DFT results

When BiCu3Se4 in C2/m is calculated with hybrid DFT (HSE06), the calculated energy gap is 0.00 eV. We ran DFT (PBEsol) on SbAlO3 in R3m and found that its calculated energy gap is 2.95 eV. When CsCl-type PdLi (biaxially strained by +3% in the (111) plane) is calculated with hybrid DFT (HSE06), the calculated energy gap is 0.00 eV. When Ga3InAsSb3 in P3m1 (in the unit cell of InGa3PSb3) is calculated with HISS, the calculated energy gap is 0.00 eV. We ran hybrid DFT (HSE06) on Na2HPS4 in P1 and found that its calculated energy gap is 3.57 eV. We ran r2SCAN+D3(BJ) on AuLa2LiO2Te2 in P-4m2 (biaxially strained by +1.5% in the (001) plane) and found that its calculated energy gap is 1.72 eV. We ran hybrid DFT (HSE06) on Mg2CdZn3O6 in P3m1 and found that its calculated energy gap is 3.00 eV. We ran DFT (r2SCAN) on ordered AlP0.75As0.25 in R3m (P = 8 GPa) and found that its calculated energy gap is 1.48 eV. We ran DFT (LDA) on ScZn2 in P6/mmm and found that its calculated energy gap is 0.00 eV. When Sr4SbTe2Cl in I4/mmm (biaxially strained by +1.2% in the (100) plane) is calculated with hybrid DFT (HSE06), the calculated energy gap is 1.83 eV. We ran DFT (LDA) on GaRb3F6 in P-1 and found that its calculated energy gap is 5.66 eV. Measurements on unstrained TiSe2 (P-3m1) find a band gap of 0.07 eV. We ran vdW-DF-C09 on TiSe2 in Pbcn (-1.6% biaxial strain in the (001) plane) and found that its calculated energy gap is 0.00 eV.